First-principles data

* Si2CO6 [#5]: PBE shortest center-to-vertex distance in the O coordination polyhedron 1.396 Å, longest O–X distance (X = first-shell neighbor) 1.623 Å
* Bi [P4/nmm], at 1 GPa: PBEsol unit cell dimension a 4.504 Å, c-axis lattice parameter 3.216 Å, mass per unit volume 10.64 g/cc, nearest-neighbor distance averaged over all atoms 3.204 Å, shortest center-to-vertex distance in the Bi coordination polyhedron 3.204 Å, longest Bi–X distance (X = first-shell neighbor) 3.216 Å [experiment: Bi (native bismuth, R-3m) at ambient pressure: density 9.8 g/cm³]
* CaCdPF [#129]: PBE stiffness matrix element C33 76.64 GPa, stiffness matrix element C44 13.89 GPa, polycrystalline Poisson's ratio ν (Hill average) 0.325, polycrystalline P-wave velocity 4.391 km s⁻¹, shear sound speed (polycrystalline) 2.236 km s⁻¹, Debye temperature from elastic wave velocities 280.1 K
* Li2ZrN2 [P-3m1]: PBE stiffness matrix element C33 191.3 GPa, stiffness matrix element C44 103.8 GPa, polycrystalline Poisson's ratio ν (Hill average) 0.165, polycrystalline P-wave velocity 8.095 km s⁻¹, shear sound speed (polycrystalline) 5.126 km s⁻¹, Debye temperature from elastic wave velocities 773.4 K
* ZrHfSiGe [#25]: PET-OMat-S (machine-learned potential) (remark: without LO-TO splitting) highest Γ-point phonon frequency 332 1/cm
* BiSbI6, sheet, +0.8% biaxial strain in its plane: PBEsol valence band maximum below the vacuum level 6.25 eV
* lanthanum lutetium oxide (LaLuO3) [#156], -0.75% biaxial strain in the (0001) plane: PBEsol (remark: without LO-TO splitting) highest Γ-point phonon frequency 526 1/cm
* ScGe2SbS5, isolated sheet: SCAN directional harmonic mean hole mass ⟨1/m_h*⟩⁻¹ 0.543 mₑ
* LaNiAg [P-62m]: PBE N(E) within ~0.2 eV of E_F 0.574 states/eV per atom
* orthorhombic antimony selenide, -2.25% biaxial strain in the (100) plane, other dimensions held: r2SCAN+D3(BJ) (remark: doubtful: the k-points may have missed a band edge, or a crossing of bands) calculated energy band gap 1.04 eV [experiment: unstrained Sb2Se3 (Pnma): band gap 1.2 eV (300 K)]
* GaAlAs2 [#156], +1.5% biaxial strain in the (0001) plane: GFN1-xTB (tight binding) average volume per atom 23.3 Å³ per atom
* NaLiTaNbO6 [#5], -1.5% uniaxial strain along [001]: PET-OMAD-S (machine-learned potential) average volume per atom 12.8 Å³ per atom
* Na6CdCl8 [#225]: HSE06 calculated lowest direct bandgap 5.684 eV
* MnP-type nickel monosilicide [#62]: PET-OMat-S (machine-learned potential) average volume per atom 12.1 Å³ per atom [experiment: volume 12.09 Å³/atom (diffraction)]
* GaInNAs [#160], at 2 GPa: r2SCAN+rVV10 N(E) within ~0.2 eV of E_F 0.203 states/eV per atom
* Ni3Au2Ag3Sn4 [P2/m]: r2SCAN+rVV10 (remark: doubtful: it includes the strain energy of another functional's geometry) E_f 0.00 eV per atom